DFT results

[PET-OMAD-S (machine-learned potential)] Al1 Ga1 In6 N8 in Pm (remark: without LO-TO splitting): highest optical phonon frequency at Γ = 699 cm-1
[PET-MAD-S 1.6 (machine-learned potential)] CuGaPCl in R3m (remark: without LO-TO splitting): highest optical phonon frequency at Γ = 398 cm-1
[Stillinger-Weber (force field)] Hg3 Te4 Zn1 in P4̄m2, +1.2% biaxial strain in the (001) plane (remark: without LO-TO splitting): highest optical phonon frequency at Γ = 254 cm-1
[SevenNet-l3i5 (machine-learned potential)] La1 Lu1 O2 S1 in P3m1, +1.5% biaxial strain in the (0001) plane (remark: without LO-TO splitting): highest optical phonon frequency at Γ = 684 cm-1
[DFT (PBE)] Pd1 Ru1 in P4/mmm (remark: without LO-TO splitting): highest optical phonon frequency at Γ = 204 cm-1
[PBE+D3(BJ)] Br2 Cu1 Hg1 in P4̄m2 (remark: without LO-TO splitting): highest optical phonon frequency at Γ = 144 cm-1
[PET-OMat-S (machine-learned potential)] Ta2As3P in Cm, +2% uniaxial strain along [001] (remark: without LO-TO splitting): highest optical phonon frequency at Γ = 317 cm-1
[MACE-MPA-0 (machine-learned potential)] ScNiSb in F-43m, on the lattice of HoNiSb (remark: without LO-TO splitting): highest optical phonon frequency at Γ = 180 cm-1
[DFT (PBEsol)] BaTiO3 in Amm2, +1.5% biaxial strain in the (010) plane (remark: without LO-TO splitting): highest optical phonon frequency at Γ = 528 cm-1; vs experiment: unstrained BaTiO3 (Amm2): highest zone-centre phonon 532 cm⁻¹ (Raman scattering)
[rigid-ion Morse (force field)] ilmenite-type zinc metastannate (remark: without LO-TO splitting): highest optical phonon frequency at Γ = 756 cm-1
[DFT (PBEsol)] B1 cesium iodide (remark: without LO-TO splitting): highest optical phonon frequency at Γ = 62 cm-1; vs experiment: CsI (Pm-3m): highest zone-centre phonon 63.71 cm⁻¹ (measured phonon dispersion)
[PET-MAD-S 1.6 (machine-learned potential)] Sc3InN4 in P4/mmm, -1% uniaxial strain along [100] (remark: without LO-TO splitting): highest optical phonon frequency at Γ = 620 cm-1
[PBE+D3(BJ)] Al1 As1 B1 N1 in P6̄m2 (remark: without LO-TO splitting): highest optical phonon frequency at Γ = 961 cm-1
[MACE-MPA-0 (machine-learned potential)] Al1 Ga1 Se3 in R3̄c (remark: without LO-TO splitting): highest optical phonon frequency at Γ = 265 cm-1
[DFT (PBE)] Sc2InGaO6 in R3 (remark: without LO-TO splitting): highest optical phonon frequency at Γ = 613 cm-1
[MACE-MPA-0 (machine-learned potential)] Nb1 O6 Sc1 Sr2 in P4/mmm (remark: without LO-TO splitting): highest optical phonon frequency at Γ = 759 cm-1
[DFT (PBE)] Ge3 N8 Si3 in P6̄ (remark: without LO-TO splitting): highest optical phonon frequency at Γ = 958 cm-1
[PBE+D3(BJ)] Mg3Ag2Te4 in P-43m (remark: without LO-TO splitting): highest optical phonon frequency at Γ = 271 cm-1
[DFT (PBEsol)] SnGeSi4 in Imm2, -0.75% biaxial strain in the (001) plane (remark: without LO-TO splitting): highest optical phonon frequency at Γ = 464 cm-1
[PBE+U] CdZnO2 in P3m1 (remark: without LO-TO splitting): highest optical phonon frequency at Γ = 525 cm-1
[PET-OMat-S (machine-learned potential)] Cd3 Hg1 S2 Se2 in Pmm2 (remark: without LO-TO splitting): highest optical phonon frequency at Γ = 259 cm-1
[DFT (PBEsol)] Ge2 Pb1 Si1 in P4̄m2 (remark: without LO-TO splitting): highest optical phonon frequency at Γ = 351 cm-1
[PBE+D3] wurtzite zinc oxide in P6₃mc, +1.5% uniaxial strain along [11-20], other dimensions held (remark: without LO-TO splitting): highest optical phonon frequency at Γ = 511 cm-1; vs experiment: unstrained ZnO (P63mc): highest zone-centre phonon 551.7 cm⁻¹ (single crystal, 10 K, inelastic neutron scattering)
[DFT (r2SCAN)] HgZnSTe in R3m, at 6 GPa (remark: without LO-TO splitting): highest optical phonon frequency at Γ = 334 cm-1
[Stillinger-Weber (force field)] Cd2 S3 Se1 Zn2 in P3m1, +1.5% biaxial strain in the (0001) plane (remark: without LO-TO splitting): highest optical phonon frequency at Γ = 440 cm-1
[DFT-LDA] Ag1 Zr2 in I4/mmm (remark: without LO-TO splitting): highest optical phonon frequency at Γ = 204 cm-1
[SevenNet-0 (machine-learned potential)] Nb1 Si4 Zr1 in C2/m (remark: without LO-TO splitting): highest optical phonon frequency at Γ = 382 cm-1
[PET-OMat-S (machine-learned potential)] 3R-CaSi2 in R-3m, +1.2% biaxial strain in the (0001) plane (remark: without LO-TO splitting): highest optical phonon frequency at Γ = 391 cm-1; vs experiment: unstrained CaSi2 (layered Zintl phase, R-3m): highest zone-centre phonon 415 cm⁻¹ (powder, Raman spectroscopy)
[PET-OMAD-S (machine-learned potential)] Ga1 In6 Sb7 in R3m (remark: without LO-TO splitting): highest optical phonon frequency at Γ = 200 cm-1
[PET-OMAD-S (machine-learned potential)] bismuth oxyselenide in I4/mmm, +1.2% biaxial strain in the (110) plane (remark: without LO-TO splitting): highest optical phonon frequency at Γ = 420 cm-1
[PET-OMat-S (machine-learned potential)] Mg2Cd4S3Te3 in P3m1 (remark: without LO-TO splitting): highest optical phonon frequency at Γ = 293 cm-1
[GFN1-xTB (tight binding)] niobium disulfide, free-standing 2D crystal, +1.5% biaxial strain in its plane (remark: without LO-TO splitting): highest optical phonon frequency at Γ = 329 cm-1